HgMgS₂ (space group P-4m2, #115); hybrid DFT (HSE06); cell volume per atom: 24.2 A^3/atom
NaCuO (space group I4/mmm); r2SCAN+U; cell volume per atom: 14.9 A^3/atom [experimental value: volume 15.27 Å³/atom (diffraction)]
MnP-type FeAs; DFT (r2SCAN); cell volume per atom: 14.0 A^3/atom [experimental value: volume 13.81 Å³/atom (diffraction)]
AlInCu₂Se₂S₂ (space group P1, #1); r2SCAN+rVV10; cell volume per atom: 21.1 A^3/atom
Ag₅I₄Cl (space group R3m, #160); DFT (r2SCAN); cell volume per atom: 33.7 A^3/atom
Sc₅SbTe₄ (space group Immm, #71); DFT (r2SCAN); cell volume per atom: 25.5 A^3/atom
GaTiF6 (space group P-1); r2SCAN+U; cell volume per atom: 12.5 A^3/atom
BiScS3 (space group Pnma); rev-vdW-DF2; cell volume per atom: 22.3 A^3/atom